Relaxed structures from a DFT study of AlN (P63mc) with C on 2.78% of the Al sites (1.3×10²¹ cm⁻³); periodic array of neutral dopants, at the undoped r2SCAN lattice

They can include metastable forms, forms that only their symmetry keeps from distorting, and reference structures, such as a clean host or a free molecule. Many lattices were held, and may come from another functional.

A doped cell (35 Al, 1 C and 36 N atoms, net moment 1 μB), relaxed in r2SCAN on the undoped crystal's lattice:
72
Lattice="4.6606 -8.0724 0 -9.3212 0 0 0 0 -9.9581" pbc="T T T"
Al 0 -3.588 -9.953
Al -4.661 -0.897 -9.954
Al -1.56 -6.269 -9.948
Al 1.56 -6.269 -9.948
Al -6.219 -3.599 -9.948
Al -3.102 -3.599 -9.948
Al -7.78 -0.896 -9.948
Al -1.542 -0.896 -9.948
C -4.661 -6.279 -9.763
N -4.661 -6.279 -8.316
N -1.547 -6.269 -8.048
N 1.547 -6.269 -8.048
N -6.225 -3.586 -8.048
N -3.096 -3.586 -8.048
N 0 -3.588 -8.047
N -7.772 -0.907 -8.048
N -4.661 -0.897 -8.047
N -1.549 -0.907 -8.048
Al -3.083 -7.189 -7.519
Al 0 -7.176 -7.456
Al 3.083 -7.189 -7.519
Al -4.661 -4.457 -7.519
Al -1.548 -4.481 -7.451
Al 1.548 -4.481 -7.451
Al -6.214 -1.794 -7.456
Al -3.107 -1.794 -7.456
Al 0 -1.8 -7.451
N -3.125 -7.165 -5.614
N 0 -7.175 -5.556
N 3.125 -7.165 -5.614
N -4.661 -4.506 -5.614
N -1.554 -4.485 -5.554
N 1.554 -4.485 -5.554
N -6.215 -1.794 -5.556
N -3.106 -1.794 -5.556
N 0 -1.794 -5.554
Al -4.661 -6.279 -4.964
Al -1.563 -6.281 -4.971
Al 1.563 -6.281 -4.971
Al -6.207 -3.595 -4.971
Al -3.114 -3.595 -4.971
Al 0 -3.588 -4.962
Al -7.771 -0.887 -4.971
Al -4.661 -0.897 -4.962
Al -1.55 -0.887 -4.971
N -4.661 -6.279 -3.073
N -1.567 -6.285 -3.066
N 1.567 -6.285 -3.066
N -6.202 -3.596 -3.066
N -3.12 -3.596 -3.066
N 0 -3.588 -3.068
N -7.769 -0.882 -3.066
N -4.661 -0.897 -3.066
N -1.552 -0.882 -3.066
Al 0 -7.175 -2.477
Al -1.557 -4.487 -2.482
Al 1.557 -4.487 -2.482
Al -6.215 -1.794 -2.477
Al -3.107 -1.794 -2.477
Al 0 -1.79 -2.482
Al -3.13 -7.162 -2.424
Al 3.13 -7.162 -2.424
Al -4.661 -4.511 -2.424
N 0 -7.17 -0.577
N -1.549 -4.482 -0.583
N 1.549 -4.482 -0.583
N -6.219 -1.797 -0.577
N -3.102 -1.797 -0.577
N 0 -1.799 -0.583
N -3.121 -7.167 -0.518
N 3.121 -7.167 -0.518
N -4.661 -4.501 -0.518

A doped cell (35 Al, 1 C and 36 N atoms, net moment 1 μB), relaxed in r2SCAN on the undoped crystal's lattice:
72
Lattice="4.6606 -8.0724 0 -9.3212 0 0 0 0 -9.9581" pbc="T T T"
Al -1.61 -6.252 -9.949
Al 1.61 -6.252 -9.949
Al -6.209 -3.65 -9.949
Al -3.112 -3.65 -9.949
Al 0 -3.588 -9.93
Al -7.819 -0.861 -9.949
Al -4.661 -0.897 -9.929
Al -1.502 -0.861 -9.949
N -1.562 -6.283 -8.065
N 1.562 -6.283 -8.065
N -6.205 -3.593 -8.065
N -3.116 -3.593 -8.065
N -7.768 -0.887 -8.065
N -1.553 -0.887 -8.065
N 0 -3.588 -8.036
N -4.661 -0.897 -8.04
N -4.661 -6.279 -7.598
Al 0 -7.17 -7.468
Al -1.564 -4.491 -7.456
Al 1.564 -4.491 -7.456
Al -6.219 -1.796 -7.468
Al -3.103 -1.796 -7.468
Al 0 -1.782 -7.456
Al -3.108 -7.175 -7.416
Al 3.108 -7.175 -7.416
Al -4.661 -4.486 -7.416
N 0 -7.17 -5.563
N -1.557 -4.487 -5.553
N 1.557 -4.487 -5.553
N -6.219 -1.797 -5.563
N -3.102 -1.797 -5.563
N 0 -1.789 -5.553
N -3.039 -7.215 -5.514
N 3.039 -7.215 -5.514
N -4.661 -4.406 -5.514
Al -4.661 -6.279 -5.197
Al -1.541 -6.283 -4.954
Al 1.541 -6.283 -4.954
Al -6.217 -3.575 -4.954
Al -3.104 -3.575 -4.954
Al 0 -3.588 -4.977
Al -7.758 -0.906 -4.954
Al -4.661 -0.897 -4.983
Al -1.563 -0.906 -4.954
N -4.661 -6.279 -3.229
N 0 -3.588 -3.072
N -4.661 -0.897 -3.073
N -1.549 -6.277 -3.046
N 1.549 -6.277 -3.046
N -6.218 -3.585 -3.046
N -3.104 -3.585 -3.046
N -7.767 -0.902 -3.046
N -1.554 -0.902 -3.046
Al -3.155 -7.148 -2.577
Al 3.155 -7.148 -2.577
Al -4.661 -4.54 -2.577
Al 0 -7.18 -2.472
Al -1.548 -4.482 -2.478
Al 1.548 -4.482 -2.478
Al -6.21 -1.792 -2.472
Al -3.111 -1.792 -2.472
Al 0 -1.8 -2.478
N 0 -7.171 -0.568
N -3.359 -7.03 -0.623
N 3.359 -7.03 -0.623
N -4.661 -4.776 -0.623
N -1.547 -4.481 -0.582
N 1.547 -4.481 -0.582
N -6.218 -1.796 -0.568
N -3.104 -1.796 -0.568
N 0 -1.802 -0.582
C -4.661 -6.279 -0.357

A doped cell (35 Al, 1 C and 36 N atoms, net moment 1 μB), relaxed in r2SCAN on the undoped crystal's lattice:
72
Lattice="4.6606 -8.0724 0 -9.3212 0 0 0 0 -9.9581" pbc="T T T"
Al -1.555 -6.226 -9.913
Al -6.213 -3.661 -9.927
Al -3.062 -3.616 -9.913
Al 0.024 -3.574 -9.948
Al -7.83 -0.859 -9.927
Al -4.676 -0.906 -9.949
C -4.192 -6.009 -9.742
N -4.538 -6.208 -8.307
N 1.554 -6.262 -8.067
N -1.539 -0.906 -8.068
N -1.52 -6.256 -8.029
N -6.194 -3.59 -8.044
N -3.071 -3.571 -8.029
N 0.023 -3.575 -8.043
N -7.759 -0.879 -8.044
N -4.654 -0.893 -8.044
Al 3.138 -7.158 -7.625
Al -3.059 -7.162 -7.477
Al 0.023 -7.172 -7.456
Al -4.624 -4.45 -7.477
Al 1.567 -4.483 -7.456
Al -6.206 -1.79 -7.455
Al -3.092 -1.776 -7.456
Al 0.008 -1.784 -7.456
Al -1.524 -4.468 -7.432
N 3.138 -7.158 -5.67
N -3.112 -7.162 -5.584
N 0.001 -7.175 -5.558
N -4.651 -4.496 -5.584
N 1.569 -4.475 -5.557
N -3.106 -1.794 -5.558
N 0.016 -1.786 -5.557
N -1.541 -4.478 -5.538
N -6.215 -1.795 -5.544
Al -4.67 -6.285 -4.976
Al -1.554 -6.276 -4.959
Al 1.573 -6.282 -5
Al -6.198 -3.593 -4.952
Al -3.104 -3.59 -4.959
Al 0.016 -3.579 -4.961
Al -7.764 -0.881 -4.952
Al -4.657 -0.895 -4.96
Al -1.546 -0.879 -5
N -4.706 -6.305 -3.089
N -1.59 -6.283 -3.051
N 1.532 -6.281 -3.107
N -3.129 -3.618 -3.051
N 0.009 -3.583 -3.067
N -4.672 -0.903 -3.063
N -1.566 -0.915 -3.107
N -6.187 -3.605 -3.026
N -7.769 -0.865 -3.026
Al -0.016 -7.179 -2.479
Al -1.547 -4.481 -2.478
Al 1.554 -4.503 -2.482
Al -6.218 -1.797 -2.455
Al -3.117 -1.806 -2.479
Al -0.016 -1.784 -2.482
Al 3.061 -7.202 -2.43
Al -3.172 -7.132 -2.438
Al -4.655 -4.563 -2.438
N 2.898 -7.296 -0.631
N -0.09 -7.185 -0.581
N -1.521 -4.466 -0.58
N 1.552 -4.501 -0.585
N -3.16 -1.868 -0.581
N -6.246 -1.812 -0.553
N -0.014 -1.787 -0.585
N -3.263 -6.979 -0.457
N -4.568 -4.719 -0.457
Al 1.527 -6.314 -0.02
Al -1.597 -0.903 -0.02
